Calculated properties

According to GGA-PBEsol, a (0001) slab of Co4 Ni3 [P6$_{3}$/m] (9.9 Å film) (remark: doubtful) has a spin polarization ratio near the Fermi energy of -71.84 %. At the LDA level, the (100) surface of LaRh2SbAs [P4/nmm] (8.8 Å film) shows a computed E$_{g}$ of 0.00 eV. According to r²SCAN, Mo3 Se7 Te1 V1 [P3m1] has an electronic density of states near the Fermi level (within about 0.4 eV) of 0.167 states/eV per atom, a spin polarization ratio near the Fermi energy of -11.49 % and a largest local spin magnetic moment μ$_{spin}$ of 1.101 μB. At the PET-OMAD-S (machine-learned potential) level, Ir2 Mg1 Ta1 [P4/mmm] shows a bulk modulus B of 172 GPa. According to GGA-PBEsol, a ruthenium atom occupying a cobalt lattice site ($\mathrm{Ru_{Co}}$) (next to 8 Co and 4 Fe) in Co2 Fe1 Ni2 [I4mm] (1 in 18) has a substitutional energy of 0.69 eV. At the PET-MAD-S 1.6 (machine-learned potential) level, neutral antisite arsenic on the phosphorus sublattice ($\mathrm{As_{P}}$) (site 1 of 2) in As6 Ga5 In3 P2 [P1] (32-atom cell, from the pure elements) shows a formation energy E$_{f}$ of 0.09 eV. According to BEEF-vdW, a (111) slab of O1 Sn2 Ti6 [Fm$\bar{3}$m] (4.8 Å film) (remark: doubtful: it includes the strain energy of another functional's geometry) has an E$_{surf}$ of 1.66 J m⁻². At the r²SCAN level, neutral hydrogen at an interstitial site ($\mathrm{H_{i}}$) in Ba2 Ga1 Te4 [P2$_{1}$/m] (28-atom cell) (remark: doubtful) shows an electronic density of states near the Fermi level (within about 0.4 eV) of 0.107 states/eV per atom. At the r²SCAN level, an indium atom occupying a gallium lattice site ($\mathrm{In_{Ga}}$) (next to 2 N) in As2 Ga3 N1 [C222$_{1}$] (1 in 12) shows a lattice parameter a of 5.343 angstrom, a lattice parameter b of 15.64 angstrom, a c lattice constant of 5.328 angstrom, an average bond length at the dopant site (2 nearest neighbors) of 2.218 angstrom and a ΔV$_{atom}$/V$_{atom}$ of 2.275 %. At the GGA-PBEsol level, Mg1 Se2 Te2 Zn3 [Pmm2] shows a computed E$_{g}$ of 1.11 eV. At the LDA level, a (10$\bar{1}$0) slab of Al2 Fe3 Ge1 [P6$_{3}$/mmc] (4.2 Å film) shows an electronic density of states near the Fermi level (within about 0.2 eV) of 1.031 states/eV per atom, a spin polarization ratio near the Fermi energy of -72.17 % and a largest local spin magnetic moment μ$_{spin}$ of 2.695 μB. According to GGA-PBEsol, Al3 Mn1 Ni2 [P4/mmm] has an electronic density of states near the Fermi level (within about 0.4 eV) of 0.481 states/eV per atom, a spin polarization ratio near the Fermi energy of -15.94 % and a largest local spin magnetic moment μ$_{spin}$ of 2.075 μB. At the HSE06 level, Br2 Cs2 F2 I2 Ru1 [Fmmm] shows a calculated density of 4.056 g/cm³, a mean nearest-neighbour distance of 2.631 angstrom, a lattice parameter a of 10.69 angstrom, a lattice parameter b of 10.64 angstrom, a c lattice constant of 11.79 angstrom and an average nearest-neighbor distance for bromine atoms of 2.513 angstrom. At the BEEF-vdW level, NpN [Fm-3m] shows an electronic density of states near the Fermi level (within about 0.4 eV) of 1.923 states/eV per atom, a spin polarization ratio near the Fermi energy of 69.37 % and a largest local spin magnetic moment μ$_{spin}$ of 3.192 μB. Measurements on NpN (Fm-3m) find an ordered moment of 1.4 μB (polycrystal, for Np). According to r²SCAN, an arsenic atom occupying a selenium lattice site ($\mathrm{As_{Se}}$) (next to 4 Mg) in Hg1 Mg2 Se5 Zn2 [I$\bar{4}$m2] (1 in 25) has a substitutional energy of 3.18 eV. At the vdW-DF2 level, a neutral lanthanum vacancy ($\mathrm{V_{La}}$) in La2 Mg6 Si3 [P31m] (66-atom cell) shows an electronic density of states near the Fermi level (within about 0.4 eV) of 0.300 states/eV per atom. According to GGA-PBEsol, the (001) surface of HoB12 [Fm-3m] (3.7 Å film) has a total magnetic moment per atom of 0.30 μ_B/atom. At the GGA-PBEsol level, In substituting for Cu in CuBC4N4 [P-43m] (1 in 4) shows a total spin magnetic moment of the cell of 2 μB. According to r²SCAN, Sn3SiGe [Imm2] has an electronic density of states near the Fermi level (within about 0.4 eV) of 0.076 states/eV per atom and an alloy formation enthalpy from the Imm2 parent compounds Sn$_{3}$Si$_{2}$ and Sn$_{3}$Ge$_{2}$ of 1.744 meV atom⁻¹. At the r²SCAN level, Co substituting for Pt in Rh7Pt [Fm-3m] (1 in 4) shows a lattice parameter a of 7.615 angstrom, an average bond length at the dopant site (12 nearest neighbors) of 2.660 angstrom and a ΔV$_{atom}$/V$_{atom}$ of -0.813 %. At the r²SCAN+rVV10 level, Re substituting for Si (site 1 of 2) in 4H-SiC [P63mc] (1 in 16) shows a total spin magnetic moment of the cell of 1 μB and a largest local spin magnetic moment μ$_{spin}$ of 0.531 μB. At the HSEsol level, Hf substituting for Ba in BaLaTi2O6 [P4/mmm] (1 in 4) shows an electronic density of states near the Fermi level (within about 0.4 eV) of 0.296 states/eV per atom. According to HSE12, a (110)-oriented film of Cd2 Se3 Zn1 (about 8 Å thick ({21-30} on the underlying hexagonal axes)) has a VBM depth below vacuum of 6.62 eV. At the GGA-PBEsol level, a silver atom occupying a gallium lattice site ($\mathrm{Ag_{Ga}}$) in B2 CoGa (1 in 16) shows a lattice parameter a of 2.864 angstrom, an average bond length at the dopant site (8 nearest neighbors) of 2.559 angstrom and a ΔV$_{atom}$/V$_{atom}$ of 0.999 %.